SrGd$_3$YSi$_3$O$_{13}$ (space group P6$_3$, no. 173) | r²SCAN | calculated E$_{gap}$ 4.7 eV
Rb$_4$NaSnWO$_3$F$_9$ (space group R3m, no. 160) | r²SCAN | volume per atom 16 Å³ per atom
Ba$_2$Ac$_5$As$_3$S$_4$ (space group I4/mmm, no. 139), (001)-oriented surface | r²SCAN | surface energy γ 0.4 J/m^2
Hf3TeSe (space group I4mm) | GGA-PBEsol | G 52 GPa | Young's modulus E 125 GPa
TaMoSi$_2$N$_5$ (space group P3m1, no. 156) | r²SCAN | calculated E$_{gap}$ 0.0 eV
BiReO$_5$ (space group P$\bar{1}$, no. 2) | r²SCAN+rVV10 | volume per atom 16 Å³ per atom
Ti$_2$GeSi (space group Pmn2$_1$, no. 31), (120)-oriented surface, slab: large | BEEF-vdW, on RPBE's structures | H adsorption energy (BEEF-vdW) -0.10 eV
Ta$_4$FeSi (space group P4/mcc, no. 124), (001)-oriented surface | r²SCAN | workfunction 4.4 eV
NdCoAsO (space group P4/nmm) | r²SCAN | bulk modulus B$_0$ 104 GPa [experiment: bulk modulus 111.2 GPa (powder, 300 K, synchrotron XRD in a diamond anvil cell to 23.6 GPa)]
BaNbO3 (space group Cmcm) | r²SCAN+rVV10 | volume per atom 14 Å³ per atom [experiment: BaNbO3 (Pm-3m): volume 13.18 Å³/atom (diffraction)]
Al$_2$Cr$_2$WO$_{12}$ (space group P$\bar{1}$, no. 2) | r²SCAN | volume per atom 15 Å³ per atom
Cs$_2$BaZn$_4$Ga$_4$Sb$_8$O$_{32}$ (space group P1, no. 1) | HSE | calculated minimum direct band gap 3.38 eV
Ni2GaAl (space group P4/mmm) | r²SCAN | formation energy -0.5 eV/atom
BeTh4Zr2Cl12 (space group P-1) | HSE | calculated E$_{gap}$ 1.2 eV
Au$_2$Ti$_6$N$_5$ (space group R$\bar{3}$m, no. 166) | r²SCAN | bulk modulus B$_0$ 224 GPa
ScSiS3 (space group R-3) | r²SCAN+rVV10 | bulk modulus B$_0$ 36 GPa